| Compound | Symmetry | Case | experimental value | Functional | Remark | Result |
|---|---|---|---|---|---|---|
| tetragonal ordered Ge0.125Si0.875 | P-4m2 | -1.5% strain applied along the [001] axis | - | HSEsol | - | calculated E_gap 0.81 eV |
| SrAg4In | F-43m | on the lattice of SrPt4In | - | r²SCAN | - | near-Fermi-level density of states (DOS, window half-width ≈ 0.2 eV) 0.407 states/eV per atom; Drude plasma energy ħω_p averaged over directions 5.038 eV; (ρλ)_avg over directions 13.25 10⁻¹⁶ Ω m² |
| cubic NbAlBa2O6 | Fm-3m | - | - | HSE | - | D_calc 6.485 g/cm3; mean distance to the closest neighbouring atom 2.145 Å; cell length a 7.950 Å; average Nb-site bond length (6 nearest neighbors) 2.000 Å |
| Rb2Cd2OSe2 | C2/m | - | - | HSE | - | calculated E_gap 2.41 eV |
| Ni4AlAs3 | P-6m2 | - | - | r²SCAN | - | cell length a 3.621 Å; length of lattice vector c 9.810 Å; D_calc 7.252 g/cm3; mean distance to the closest neighbouring atom 2.394 Å |
| tetragonal TiTlAu2AgS4 | P-42m | - | - | r²SCAN | doubtful | m_e* 0.41 m_0 |
| rhombohedral CoPtO2 | R-3m | (10-10)-plane biaxial strain: -1.5% | - | r2SCAN+SOC | doubtful: the average over energy may be far from the value at the Fermi level itself, and can even change the other way | near-Fermi-level density of states (DOS, window half-width ≈ 0.2 eV) 0.095 states/eV per atom |
| rhombohedral TeSO6 | R-3 | at the lattice parameters of TeSeO6 | - | evGW0@r2SCAN | - | calculated E_gap 2.47 eV |
| tetragonal Ru2CaP2 | I4/mmm | - | - | PET-OMat-S (machine-learned potential) | - | V/N 16.3 Å3/atom |
| tetragonal CdS | P42/mnm | -3.6% strain applied along the [110] axis | unstrained CdS (P63mc): electronic permittivity 5.26; unstrained CdS (wurtzite, P63mc): refractive index 2.506 (at 589 nm, 293 K) | r2SCAN+D4 | - | average ε_∞ 5.207; mean long-wavelength refractive index 2.282 |
| monoclinic Pb2La2S3OCl2 | Pm | - | - | r²SCAN | - | calculated E_gap 1.87 eV |
| orthorhombic Ag2InSb | Pmmm | - | - | LDA | doubtful: it relaxed to a cell whose proportions differ from the given one's by over 8% | enthalpy of formation 0.20 eV/atom |
| SiP | R-3m | - | SiP (Cmc21): band gap 1.71 eV | HSEsol | - | calculated E_gap 0.96 eV |
| trigonal Ge3Si2C | P3m1 | (10-10)-plane biaxial strain: +0.5% | - | HSE | - | V/N 18.3 Å3/atom |
| monoclinic ordered ZnSiP0.5Sb1.5 | C2 | - | - | GGA-PBEsol | - | hole effective mass (harmonic mean over directions) 0.134 m_0; G_VRH 36.06 GPa; modulus of elasticity (Hill average) 91.00 GPa; Poisson's ratio (Voigt–Reuss–Hill average) 0.262; polycrystalline P-wave velocity 4.772 km/s |
| orthorhombic Al3Pd4 | Immm | - | - | PET-OMat-S (machine-learned potential) | without LO-TO splitting | highest-frequency Γ mode without LO–TO splitting 324 cm⁻¹ |